| crystal | symmetry | method | result | experiment |
|---|---|---|---|---|
| tetragonal HgIn2Se4 | P-42m | hybrid DFT (HSE06) | calculated least direct gap 1.51 eV | HgIn2Se4 (I-4): band gap 1.58 eV (experimental column of Table 2) |
| Bi2O2(TeO3) | Aem2 | r2SCAN+rVV10 | calculated least direct gap 2.48 eV | band gap 3.21 eV |
| In2SiO5 | Pnnm | hybrid DFT (HSE06) | calculated least direct gap 4.03 eV; calculated band gap with spin-orbit coupling 3.88 eV; density 4.90 g/cm³; energy above competing phases 52 meV/atom | - |
| tetragonal Ba3Mg2Cd4As6 | I4/mmm | HSE06+D3 | calculated least direct gap 0.75 eV; calculated band gap with spin-orbit coupling 0.69 eV; density 6.12 g/cm³; energy above competing phases 40 meV/atom | - |